| Formula | Space group | System | experiment | Theory | Remark | Result |
|---|---|---|---|---|---|---|
| (110)-oriented GeTe4Zr surface | Cmc21, orthorhombic | 7.7 Å film | - | DFT-r2SCAN | - | ionization energy 4.92 eV |
| (010)-oriented thallium metavanadate surface | Pbcm, orthorhombic | 5.5 Å film | - | DFT-PBEsol | - | calculated Eg 3.10 eV |
| (100)-oriented O2STeZr2 surface | P21, monoclinic | 11.6 Å film | - | HSE06@PBE | - | ionization energy 5.75 eV |
| ZrO2 | P42/nmc | N substituting for O, 1 in 16 | - | HSE06@PBE | - | M_tot per cell 1 μ_B; largest local spin magnetic moment μ_spin 0.259 μ_B |
| alpha-tin monoselenide | - | - | smallest direct gap 1.2 eV (orthorhombic, 300 K) | DFT-HSE06 | - | calculated smallest valence-to-conduction band gap at the same k-point 1.208 eV |
| boron arsenide | P63/mmc, hexagonal | two-dimensional crystal, 1 layer | - | DFT (LDA) | - | conduction band minimum below the vacuum level 4.39 eV |
| (001)-oriented Al2Ni surface | Immm, orthorhombic | 12.0 Å film | - | DFT (LDA) | - | electronic DOS in a window of about ±0.2 eV centered on the Fermi energy 0.481 states/eV per atom |
| (110)-oriented AuCdSb surface | F-43m, cubic | 11.8 Å film | - | DFT (LDA) | - | surface energy γ 0.84 J m⁻² |
| InGaSeTe | - | sheet | - | DFT-PBEsol | doubtful | ionization energy 4.91 eV |
| HfMoN2 | P-6m2, hexagonal | - | - | DFT-PBEsol | - | electronic DOS in a window of about ±0.2 eV centered on the Fermi energy 0.277 states/eV per atom; average Fermi velocity 2.505 10⁵ m/s; Voigt–Reuss–Hill shear modulus 196.4 GPa; polycrystalline Young's modulus (Hill) 487.8 GPa; elastic stiffness constant C11 551.9 GPa; elastic stiffness constant C12 184.3 GPa |
| Mg4O7Zn3 | Cm, monoclinic | neutral zinc vacancy (site 3 of 3), 28-atom cell | - | PBE+D3(BJ) | - | calculated widest band gap in the vicinity of the Fermi level 2.830 eV; calculated energy separation between the highest filled and lowest empty states 0.000 eV |
| NbAs2 | C2/m | - | volume 18.01 Å³/atom (295 K, diffraction) | DFT-PBEsol | - | volume per atom 17.7 A^3/atom |
| Mo3NbS4Se4 | Pm, monoclinic | neutral sulfur vacancy (site 1 of 4), 24-atom cell, from the pure elements | - | rev-vdW-DF2 | - | defect formation energy 3.00 eV |
| ordered PbTe0.25S0.75 | Pm-3m, cubic | - | - | DFT-PBE | - | volume per atom 29.5 A^3/atom |
| CdIn4As4S | R3m | (11-20) surface, 6.5 Å film | - | DFT-HSE06 | - | calculated Eg 1.24 eV |
| Se4SnTi | - | bismuth incorporated on the selenium sublattice (next to 1 Sn and 2 Ti) in a sheet, 6.25% Bi | - | DFT-PBE | doubtful | vacuum work function 5.17 eV |
| AlAs3GaIn2P | Pm, monoclinic | - | - | DFT-PBE | - | formation enthalpy -0.34 eV/atom |
| Ga8Se5Te3 | - | sheet | - | MS2 | - | electron effective mass m* 0.20 m0 |
| Al4O8Si | C2/m, monoclinic | neutral aluminum interstitial, 26-atom cell, from the pure elements | - | SevenNet-l3i5 (machine-learned potential) | - | defect formation energy 2.99 eV |
| ordered Mg0.75Zn0.25Te | Cmmm, orthorhombic | - | - | DFT-PBEsol | - | volume per atom 25.3 A^3/atom |
| MoS4Zr | Cm, monoclinic | - | - | r²SCAN+D3(BJ) | doubtful | electronic DOS in a window of about ±0.4 eV centered on the Fermi energy 0.164 states/eV per atom |
| zirconium(IV) sulfide | P21/c, monoclinic | - | - | DFT-PBEsol | - | minimum interatomic distance 2.476 Å |
| ordered In0.5Ga0.5S | R3m, rhombohedral | neutral sulfur vacancy (next to 3 In), 28-atom cell, from the pure elements | - | PBE+D3(BJ) | - | defect formation energy 1.90 eV |
| ordered Sn0.25Si0.75 | R3m, rhombohedral | - | - | DFT-HSE06 | - | calculated smallest valence-to-conduction band gap at the same k-point 0.907 eV |